DFT results

r2SCAN+D4 predicts that trigonal Zr4N3Cl2 (P-3m1, No. 164) has a formation energy from the elements of -1.98 eV atom⁻¹.
r2SCAN gives tetragonal Hf2As3 (P4/nmm, No. 129) a formation energy from the elements of -0.93 eV atom⁻¹.
r2SCAN+U predicts that tetragonal YOF has a formation energy from the elements of -4.25 eV atom⁻¹. When YOF (R-3m) is measured, the formation enthalpy is -1235 kJ/mol (powder, 298 K, oxide melt drop solution calorimetry).
HSE06 predicts that pyrochlore Lu2Ge2O7 (Fd-3m, No. 227) has a formation energy from the elements of -2.68 eV atom⁻¹.
r2SCAN gives tetragonal YbPt2AuB (P4mm, No. 99) a formation energy from the elements of -0.75 eV atom⁻¹.
r2SCAN gives anti-NiAs-type NbN a formation energy from the elements of -1.31 eV atom⁻¹. When NbN (hexagonal) is measured, the formation enthalpy is -55.9 kcal/mol, or -1.21 eV/atom (298 K).
PBE0 predicts that tetragonal HfO2 (I4/m, No. 87) has a formation energy from the elements of -3.53 eV atom⁻¹. Experiment gives HfO2 (phase not stated) a formation enthalpy of -1113.5 kJ/mol, or -3.8469 eV/atom (298 K).
r2SCAN+rVV10 predicts that orthorhombic KCaBi (Pnma, No. 62) has a formation energy from the elements of -0.87 eV atom⁻¹.
r2SCAN predicts that tetragonal Ti4VN4 (I4/m, No. 87) has a formation energy from the elements of -1.72 eV atom⁻¹.
r2SCAN predicts that monoclinic Ti3Ru2O11 (C2/c, No. 15) has a formation energy from the elements of -2.31 eV atom⁻¹.
r2SCAN predicts that tetragonal ZnAl2SiN4 (I-42m, No. 121) has a formation energy from the elements of -1.29 eV atom⁻¹.
r2SCAN+rVV10 predicts that KNaAl2Sb8 (P21/m) has a formation energy from the elements of -0.26 eV atom⁻¹.
r2SCAN gives trigonal KTa2Co2BiSb2 (P3m1, No. 156) a formation energy from the elements of -0.18 eV atom⁻¹.
PBEsol gives rhombohedral NaSc3S4 (R-3m, No. 166) a formation energy from the elements of -1.90 eV atom⁻¹.
r2SCAN gives rhombohedral SrTiO3 (R3m, No. 160) a formation energy from the elements of -3.45 eV atom⁻¹. In the lab, SrTiO3 (Pm-3m) shows a formation enthalpy of -1672.4 kJ/mol (298 K).
r2SCAN predicts that Hf8O15 (Imm2) has a formation energy from the elements of -3.63 eV atom⁻¹.